First-principles data

At the r²SCAN level, the point defect H_{i} in ZrSc4N4 (C2/m, No. 12) shows an E_b of one added H atom of 1.01 eV, a relaxation volume of one H interstitial of -0.2 Å3 and a change in total magnetic moment of the cell on adding one H atom of 0.00 μ_B.

According to a learned potential, on a structure that the potential relaxed and DFT didn't, ZrTe (R-3m, No. 166) has an equilibrium volume V_0 from ML force field relaxation only (no DFT relaxation) of 24.82 Å^3/atom, a formation energy from a machine-learning potential on its own relaxed structure without DFT relaxation of -0.915 eV/atom and a ML-potential decomposition energy (negative if stable, structure relaxed by the potential and not by DFT) of 156 meV per atom. As measured, ZrTe (P-6m2) has a volume of 23.68 Å³/atom (diffraction).

According to r²SCAN, CrFeCo2 (Ama2) has a maximum on-site magnetic moment of 2.88 μ_B, a magnetisation μ_0M of 0.55 T and a magnitude of the spin polarization at the Fermi level of 50 %.

At the r²SCAN level, Hf2Nb3Sn2C4 (P-3m1) shows a net magnetization of 0.00 Bohr magnetons per atom.

According to HSE06, NiGe2O6 (P42/mnm) has a calculated min. direct gap of 1.63 eV.

According to a learned potential, on a structure that the potential relaxed and DFT didn't, Be27S26 (F-43m) has an equilibrium volume V_0 from ML force field relaxation only (no DFT relaxation) of 14.24 Å^3/atom, a formation energy from a machine-learning potential on its own relaxed structure without DFT relaxation of -1.236 eV/atom and a ML-potential decomposition energy (negative if stable, structure relaxed by the potential and not by DFT) of 56 meV per atom.

At the r²SCAN level, MnFeAl2 (I4/mmm) shows an average volume per atom of 13.4 Å^3/atom.

At the r²SCAN level, CuVMo3S8 (P21/c) (face: (0 1 3)) shows a contribution of {013} to the surface area of the equilibrium crystal shape (ECS) of 3 %.

According to r2SCAN+rVV10, SnRbGeSiP3 (I4/m, No. 87) has a particle elongation (Gibbs–Wulff construction) of 1.81, an equilibrium morphology flatness of 1, an area fraction of the dominant facet family in the Wulff shape of 66 %, a surface energy weighted by Wulff facet area fractions of 0.38 J/m2, an energy of formation of a 5 nm nanocrystal of -0.172 eV/atom and a particle sphericity from the Wulff construction of 0.85.

At the an estimate of Ce³⁺'s light (PBEsol ΔSCF and a learned potential's force constants) level, ordered CsBa0.5Ca0.5H3 (Fm-3m, No. 225) shows an estimated Stokes shift for trivalent cerium of 0.63 eV and an est. emission FWHM per band (Ce³⁺ doublet, 300 K) of 436 meV.

At the HSE06 level, Gd2MgZrO6 (Ibca) shows a ΔH_f of -3.34 eV/atom.

At the the study of adsorption in BEEF-vdW (on RPBE's structures) level, the (113) surface of HfTi2ZnGa6Al2 (P4/mmm) (slab: large) shows a BEEF-vdW ensemble uncertainty in the H adsorption energy of 0.06 eV, a BEEF-vdW ensemble uncertainty in the N adsorption energy of 0.34 eV and a BEEF-vdW ensemble uncertainty in the adsorption energy difference between H and N of 0.32 eV.

According to r²SCAN, Nb6HgAl (P4/nmm) has an average volume per atom of 18.4 Å^3/atom.

At the r²SCAN level, Ga4CuLi3S8 (P-4, No. 81) shows a calculated density of 3.30 g/cm³, an energy relative to the most stable decomposition products of 4 meV per atom and a cohesive energy per atom of 3.79 eV/atom.

At the r²SCAN level, Dy2CF2 (P-3m1, No. 164) (remark: 4f moments left out) shows a net magnetization of 0.00 Bohr magnetons per atom.

According to PBEsol, the (010) surface of Hf4ReZn3 (Pmmm) has a surface energy of 1.96 J/m2.

According to HSE06+D3, SnI2 (P-3m1, No. 164) has a net magnetization of 0.00 Bohr magnetons per atom.

According to r²SCAN, Ir3Co16 (P-3m1, No. 164) has an average volume per atom of 11.6 Å^3/atom.

At the r²SCAN level, BiMnHf (P4/nmm, No. 129) shows a ΔH_f of -0.01 eV/atom.

At the r²SCAN level, Pt5Ni21Hf5Te10 (I4, No. 79) shows a ΔH_f of -0.47 eV/atom.

According to HSE06, WMnYNaO6 (Pc, No. 7) has a net magnetization of 0.00 Bohr magnetons per atom.

At the r²SCAN level, the SnCdAg2Te3S(010) surface (Cm, No. 8) (remark: on (010), next to Ag, Cd and Te) shows an adsorption energy ΔE_ads of H2 dissociated into neighboring fragments, calculated with r2SCAN of 0.44 eV.

According to r²SCAN, the (331) surface of AlRhF6 (Fm-3m) has a surface energy of 0.90 J/m2.

According to PBEsol, the Zn3Ge5Re4O6N10(0001) surface (R3m, No. 160) (remark: may be polar) has a surface energy of 1.70 J/m2.